Calculated properties

We ran r2SCAN on BaNb3VO6 (space group P4mm) and found that its formation energy per atom is -2.6 eV/atom.
We ran r2SCAN+U on O10 P2 Sr1 V2 (space group Fdd2) and found that its ρ is 3.96 g/cc and its energy relative to competing phases is -3 meV/atom.
When Ti2SnO6 (space group C2/c) (gap: HSE06, wavelength: 2000, thickness: 500) is calculated with r2SCAN with independent particles and HSE06's gap, the variation of the optical absorption onset with polarisation is 0.19 eV, the α at λ = 2000 nm is 0.00 per μm, the maximum theoretical power conversion efficiency (PCE) of a solar absorber layer 500 nm thick is 0.0 %, the ion-clamped dielectric constant within the independent-particle approximation (IPA) is 4.86 and the Abbe number Vd is 23.0.
When Ag3BiO3 (space group R3c) is calculated with optB86b-vdW, the net magnetic moment μ is 0.0 Bohr magnetons per atom.
We ran r2SCAN, of the electrons alone, at long wavelengths on potassium sodium tin chloride (KNaSn2Cl6) (space group R3) and found that its birefringence is 0.044 and its refractive index is 1.817.
We ran r2SCAN+rVV10 on Mg1 P3 Te1 (space group P2_1) and found that its ρ is 3.09 g/cc, its energy relative to competing phases is 45 meV/atom and its cohesive energy (E_coh) is 3.36 eV/atom.
We ran r2SCAN on HfMnFe4 (space group F-43m) and found that its formation energy per atom is -0.1 eV/atom.
When a (110)-oriented surface of magnesium titanium oxide (Mg2Ti3O8) (space group P4_332) is calculated with r2SCAN, the valence band maximum below the vacuum level is 8.3 eV.
When F1 Ni2 O4 V1 (space group C2/c) is calculated with r2SCAN+U, the K0 is 103 GPa.
When Ti2Re (space group I4/mmm) is calculated with r2SCAN, the ρ is 9.73 g/cc, the cohesive energy (E_coh) is 5.90 eV/atom and the density of states at the Fermi level is 0.553 per eV per atom.
When potassium gold aluminum telluride (KAuAl2Te4) (space group C2/c) (temperature: 300) is calculated with Boltzmann equation in PET-MAD, on a structure that the potential relaxed and DFT didn't, the mean phonon thermal conductivity κph at 300 K from the Peierls-Boltzmann equation with a learned interatomic potential is 0.29 W m-1 K-1, the largest eigenvalue of the κl tensor at 300 K (MLIP + BTE) is 0.35 W m-1 K-1, the LTC in the most thermally resistive direction at 300 K from the phonon Boltzmann equation with MLIP force constants is 0.24 W m-1 K-1, the max/min LTC anisotropy at 300 K (MLIP-BTE) is 1.48, the isotopically pure mean κL at 300 K (MLIP, BTE) is 0.29 W m-1 K-1 and the average phonon linewidth-to-frequency ratio at 300 K from the Boltzmann transport equation with a machine-learned interatomic potential is 3.82 %.
We ran HSE06 on Ag1 As2 Ga3 S2 (space group Pmc2_1) and found that its calculated energy band gap is 1.3 eV.
When Bi2S3 (Pnma) is measured, the volume is 25.11 Å³/atom (diffraction). When bismuth sulfide (space group P-3m1) is calculated with optB88-vdW, the volume per atom is 27 Å³/atom.
When thallium barium selenide (Tl4BaSe7) (space group Pmn2_1) is calculated with r2SCAN, of the electrons alone, at long wavelengths, the refractive index is 3.259 and the birefringence is 0.711.
When B1 Bi1 Cd2 F4 (space group I-4) is calculated with HSE06, the calculated smallest direct band-gap energy Eg,dir is 1.78 eV, the ρ is 4.25 g/cc and the energy relative to competing phases is -4 meV/atom.
We ran r2SCAN on a (0001)-oriented surface of dysprosium tantalum nitride (DyTaN2) (space group P6_3/mmc) and found that its surface energy per unit area is 2.5 J/m².